First-principles data

Calculations on Hg2MgMnTe4 [I-42m] with r2SCAN+rVV10 yield a mean electron mass of 0.14 m_e.
With RPBE, we obtain for Ag2Ca (011) [Imma] (remark: relaxed again to a volume 8% larger than its try's) an adsorption energy of O by RPBE of -0.79 eV.
Calculations on BaIrAs [P213] with phonons alone in r2SCAN, at 300 K yield a mean free path of electrons at 300 K in r2SCAN of 8.3 nm.
Calculations on F8Hg3Nb2O2 [P1] with r2SCAN+rVV10 with independent particles and HSE06's gap, at 589 nm yield a birefringence at 589 nm, if that lies below the direct gap of 1.227 and a refractive index at 589 nm, if that lies below the direct gap of 2.36.
With r2SCAN meta-GGA, we obtain for SrYS2 [P63/mmc] a ratio of the second-greatest to the greatest of the three principal plasma energies of 1, a mean ε2 of the transitions between bands from 800 to 2500 nm of 1.4, a mean absorption of a small sphere in water from 700 to 1350 nm of 3.5 μm² per μm³ and a mean absorption of a small sphere in water from 400 to 700 nm of 18.7 μm² per μm³.
In the lab, Cl4SW (P-1) shows a volume of 26.27 Å³/atom (diffraction). Calculations on Cl4SW [P-1] with r2SCAN+rVV10 yield a volume of 25.5 Å³/atom.
Calculations on GeP2 [Pnma] (temperature: 300, bands: hse06, carriers: holes, doping: 19) with strained cells' stresses (r2SCAN) yield a longitudinal modulus, as AMSET was given it of 45 GPa.
With r2SCAN meta-GGA, we obtain for Al3Cs2F12K [R-3m] a static permittivity of 6.9.
With r2SCAN meta-GGA, we obtain for CaZn [Cmcm] a resistivity at 300 K of a square wire 8 nm wide in r2SCAN of 17.0 μΩ cm.
Calculations on NaAuBr2 [Pmmn] with an optimally tuned hybrid (PBE-based, with a spin-orbit correction) yield a calculated excess of the least direct gap over the band gap, by the optimally tuned hybrid of 0.30 eV.
Calculations on GeH4N2 [Cmc2_1] with r2SCAN meta-GGA yield a net moment of 0.00 μB/atom.
With r2SCAN meta-GGA, we obtain for Cd2Pt2Sr [P4/mmm] a resistivity at 300 K of a square wire 8 nm wide in r2SCAN of 27.6 μΩ cm.
Calculations on SrInGa2Pb [I-4m2] with r2SCAN meta-GGA yield a volume of 26.5 Å³/atom.
In experiments on P2SiZn (I-42d), the electron mass is 0.11 m_e. Calculations on chalcopyrite-type P2SiZn with r2SCAN meta-GGA yield a mean electron mass of 0.36 m_e.
Experimentally, O4Pb3 (P42/mbc) has a static permittivity of 17.8. With r2SCAN meta-GGA, we obtain for O4Pb3 [P4_2/mbc] a static permittivity of 15.6.
Calculations on BMg2Pt2 [P4/mbm] (wavelength: 633, thickness: 10) with GGA-PBEsol yield a chroma C* of 5, a share of sunlight that a flat surface absorbs of 41 %, a transmittance of daylight through a film 10 nm thick of 41 %, a width of the hyperbolic range of photon energy of 0.00 eV and a contrast of the reflectance between polarisations at 633 nm of 42 points.
Calculations on BaBiSb [P21/m] with r2SCAN+rVV10 yield a density of 7.14 g/cm³, an energy above competing phases of -6 meV/atom, a cohesive energy of 3.39 eV/atom and a states at Fermi level of 0.12 per eV per atom.
With r2SCAN meta-GGA, we obtain for H3Ni2Rh [I4/mmm] a largest atomic moment of 0.23 μB, a magnetisation of 0.17 T, a size of the spin polarisation at Fermi level of 52 % and a lead of parallel spins over the best other order of 2 meV per magnetic atom.
With G0W0 from r2SCAN (with r2SCAN's spin-orbit coupling added), we obtain for GaS3Tl [Cmc2_1] a calculated least direct gap by G0W0 with spin-orbit coupling of 1.50 eV and a calculated excess of the least direct gap over the band gap by G0W0 with spin-orbit coupling of 0.08 eV.
Calculations on Li5N4Zr2 [P-3m1] with r2SCAN meta-GGA yield an energy of formation of -1.03 eV/atom.
Calculations on CuGaK2P2 [Pnma] with HSE06 hybrid DFT yield a calculated band gap of 0.74 eV.
With r2SCAN meta-GGA, we obtain for Cs2F6Ti [P-3m1] a net moment of 0.00 μB/atom.
Calculations on TlBiSeF2 [P3m1] with r2SCAN+rVV10 yield a volume of 22.7 Å³/atom.
With r2SCAN meta-GGA, we obtain for half-Heusler BiLiMg an energy of formation of -0.54 eV/atom.